Computed values

Crystal & Space group & Method & Volume [Å³/atom] & experiment \\
\hline
rhombohedral Be$_3$CdS$_4$ & R3m & DFT-HSE06 & 16.7 & - \\
Y3SnSe2 & C2/c & DFT-r2SCAN & 26.2 & - \\
orthorhombic O$_4$TaTl$_3$ & Imm2 & r2SCANh & 21.4 & - \\
HgBeS2 & I-42d & DFT-HSE06 & 19.1 & - \\
Pd5B3 & I4/mcm & DFT-r2SCAN & 11.4 & - \\
Hf3SiN & Cmcm & DFT-r2SCAN & 15.8 & - \\
orthorhombic Bi$_2$O$_6$Te & Cmce & DFT-r2SCAN & 13.4 & - \\
tetragonal Bi$_2$La$_4$Te & I4/mmm & r2SCAN+rVV10 & 34.6 & - \\
tetragonal Bi$_2$CdO$_2$Se$_2$ & P$\bar{4}$m2 & r2SCAN+rVV10 & 20.6 & - \\
monoclinic MgNd$_2$O$_6$Ti & P2$_1$/c & DFT-r2SCAN & 11.9 & - \\
BaAu4Ga4 & I4/m & DFT-r2SCAN & 21.5 & - \\
orthorhombic HgMg$_2$ & Pnma & r2SCAN+rVV10 & 20.5 & volume = 21.05 Å³/atom (diffraction) \\